First-principles data

## AlVN2 (aluminum vanadium nitride) in R-3m, No. 166
DFT (r2SCAN) results
volumetric mass density: 5.09 g/cc
signed distance to the hull of all other phases (positive above): 190 meV/atom
E_coh: 5.76 eV per atom
density of states at the Fermi level: 0.08 per eV per atom

## Rb2Pb2O3 (rubidium lead oxide) in R-3m, No. 166
DD-r²SCANH with spin-orbit coupling results
offset of the lowest direct gap above the band gap computed with DD-r²SCANH: 0.00 eV

## cubic vanadium carbide
DFT-PBE results
volume: 9.0 A^3/atom
measured: volume 9.14 Å³/atom (diffraction)

## InTlSi2Se6 in I4/mcm, No. 140
r²SCAN+rVV10 results
calculated bandgap: 1.98 eV

## LaMnO3 in R-3c
DFT (r2SCAN) results
volume: 12.0 A^3/atom
measured: volume 11.80 Å³/atom (diffraction)

## Na2PdC2 (sodium palladium carbide) in Pnnm, No. 58
DFT (r2SCAN) results
incompressibility: 48 GPa

## RuVSe (ruthenium vanadium selenide) in F-43m, No. 216
DFT-PBE results
net spin moment: 0.32 μB/atom

## Gd2LuPd2 intermetallic in R-3, No. 148
DFT (r2SCAN) results
G: 16 GPa
elastic modulus: 46 GPa

## cadmium carbonate in P-62c, No. 190
hybrid DFT (HSE06) results
calculated smallest direct band-gap energy E_g,dir: 5.15 eV

## Bi2SeS2 in P-3m1, No. 164
DD-RSH-CAM with spin-orbit coupling results
calculated energy by which the lowest direct gap exceeds the band gap with the DD-RSH-CAM functional: 0.00 eV

## LaMnRuO6 in P312
r²SCAN with spin-orbit coupling, self-consistent results
K (self-consistent r2SCAN+SOC): 1.26 MJ/m³
magnetocrystalline anisotropy energy (MAE) per magnetic atom from self-consistent r²SCAN calculations: 0.456 meV

## Cr2CoNiAs4 (chromium cobalt nickel arsenide) in Pmna, No. 53
DFT-PBE results
highest magnetic moment on any atom: 2.05 μ_B
spontaneous magnetization: 0.00 T
modulus of the electron spin polarization P(E_F): 0.0 %
magnetic energy difference ΔE = E_other − E_FM (lowest-energy other order): -71 meV per magnetic atom

## ordered Hg0.5Cd0.5F2 in I41/amd, No. 141
DFT-PBE results
net spin moment: 0.00 μB/atom

## SrAlSiH in P3m1
r²SCAN+rVV10 results
volumetric mass density: 3.15 g/cc
signed distance to the hull of all other phases (positive above): -57 meV/atom
E_coh: 3.75 eV per atom

## Pb2MnTiO6 (lead manganese titanium oxide) in I4mm, No. 107
DFT (r2SCAN) results
incompressibility: 102 GPa

## Cu3SmPb2Sr2O8 in P4/mmm, No. 123
DFT (r2SCAN) results
volume: 14.5 A^3/atom

## Cu3Mn3SiP2 in P-62m, No. 189
DFT (r2SCAN) results
remark: the magnetic order is undecided
net spin moment: 0.00 μB/atom

## MoAl5 intermetallic in R-3c, No. 167
DFT-PBE results
volume: 15.5 A^3/atom
measured: volume 15.47 Å³/atom (diffraction)

## Hf6SnSi2 in P-6, no spin
DFT (r2SCAN) results
volumetric mass density: 11.56 g/cc
E_coh: 6.27 eV per atom
density of states at the Fermi level: 0.345 per eV per atom

## Sb6O13 in Cm, No. 8
DFT (r2SCAN) results
volume: 14.5 A^3/atom

## cesium uranate in I4/mmm, No. 139
an optimally tuned hybrid (PBE-based) results
tuned fraction of short-range exact exchange: 18.9 %
spread of the Wannier function used for tuning: 1.64 Å²

## Co7NiCu2 intermetallic in R-3m, No. 166
DFT (r2SCAN) results
volume: 10.9 A^3/atom

## MnV3O5 (manganese vanadium oxide) in P-1, No. 2
r²SCAN+U results
net spin moment: 0.22 μB/atom

## Zn3Cd5Se4S4 in P-4, No. 81
DFT (r2SCAN) results
incompressibility: 61 GPa